First-principles data

r2SCAN+U+rVV10 run on K3CoO3Br (P63/m) finished: volume per atom = 20 Å³/atom
PBE run on LaCoIrSi2 (I-4m2) finished: volume per atom = 17 Å³/atom
HSE06 run on Y2NbSiN5 (P4/nmm) finished: volume per atom = 13 Å³/atom
r2SCAN run on PuCrH8 (P4/nnc) finished: volume per atom = 7 Å³/atom
r2SCAN run on TmCuW2O8 (P-1) finished: volume per atom = 13 Å³/atom [measured: TmCuW2O8 (P2/c): volume 12.11 Å³/atom (diffraction)]
r2SCAN run on Ni6SiSe2 (I4mm) finished: volume per atom = 13 Å³/atom
r2SCAN+rVV10 run on P2O5 (phosphorus pentoxide) (P321) finished: volume per atom = 12 Å³/atom [measured: P2O5 (Pnma): volume 11.50 Å³/atom (233 K, diffraction)]
r2SCAN run on chalcopyrite copper iron sulfide finished: volume per atom = 18 Å³/atom [measured: volume 18.22 Å³/atom (diffraction)]
PBE run on CsCrCl3 (cesium chromium trichloride) (Pm-3m) finished: volume per atom = 26 Å³/atom [measured: CsCrCl3 (P63mc): volume 28.38 Å³/atom (diffraction)]
PBE run on SrCaGd2O5 (Cmcm) finished: volume per atom = 16 Å³/atom
r2SCAN+rVV10 run on Ba2ZrO4 (I4/mmm) finished: volume per atom = 17 Å³/atom
r2SCAN run on NiAuGa2 (P-3m1) finished: volume per atom = 16 Å³/atom